Calculated properties

crystal; space group; system; functional; result; expt.
Ba2Au2Sn; Immm; -1.5% biaxial strain in the (100) plane; r2SCAN+SOC; "density of states within about 0.2 eV of the Fermi level 0.281 states/eV per atom; energy relative to the unstrained cell 2.713 meV/atom; mean in-plane stress, positive in tension -0.968 GPa"; -
hexagonal BaNi3Zn2; No. 191; -; DFT (PBEsol); "density of states within about 0.2 eV of the Fermi level 0.429 states/eV per atom; shear modulus (Hill average) 49.30 GPa; Young's modulus (Hill average) 127.2 GPa; elastic constant C11 154.4 GPa; elastic constant C12 62.33 GPa; elastic constant C13 71.54 GPa"; -
tetragonal WNi4; No. 87; uniaxial [110] strain of +2.4%; DFT (PBEsol); "density of states within about 0.2 eV of the Fermi level 0.904 states/eV per atom; energy relative to the unstrained cell 4.740 meV/atom; uniaxial stress, positive in tension 5.713 GPa"; -
trigonal Ge5C; No. 156; -; vdW-DF2; density of states within about 0.2 eV of the Fermi level 0.132 states/eV per atom; -
alpha-titanium; No. 194; -; DFT-LDA; "density of states within about 0.2 eV of the Fermi level 1.175 states/eV per atom; mean Fermi velocity 2.635 10⁵ m/s; Drude plasma energy (mean over directions) 3.948 eV; Drude plasma energy (in the basal plane) 3.926 eV; Drude plasma energy (along c) 3.993 eV; resistivity times mean free path, ρλ (mean over directions) 11.29 10⁻¹⁶ Ω m²"; plasma energy = 2.52 eV (Drude fit by eye to infrared optical constants)
orthorhombic nickel monoboride; No. 63; +6.75% shear deformation between [100] and [010]; rSCAN; "density of states within about 0.2 eV of the Fermi level 0.279 states/eV per atom; mean Fermi velocity 4.847 10⁵ m/s"; -
orthorhombic Hf4N; No. 65; at the lattice parameters of Ti4N; DFT (PBEsol); density of states within about 0.2 eV of the Fermi level 0.560 states/eV per atom; -
orthorhombic Sc5SbAs4; No. 71; -; DFT-LDA; density of states within about 0.2 eV of the Fermi level 0.163 states/eV per atom; -